At the PET-MAD-S 1.6+D3(BJ) (machine-learned potential) level, Na2CaOF2 in P4/mmm (+0.5% uniaxial strain along [001]) shows an atomic volume of 16.2 Å³ per atom.
According to PET-OMAD-S (machine-learned potential), rhombohedral ordered Ga₀.₂Al₀.₈Sb in R3m has an atomic volume of 29.0 Å³ per atom.
According to PBE, MgGeO3 in Cm has an atomic volume of 11.2 Å³ per atom. In experiments on MgGeO3 (C2/c), the volume is 10.88 Å³/atom (293 K, diffraction).
At the MACE-MPA-0 (machine-learned potential) level, tetragonal InNaO in P4/mmm shows an atomic volume of 16.7 Å³ per atom.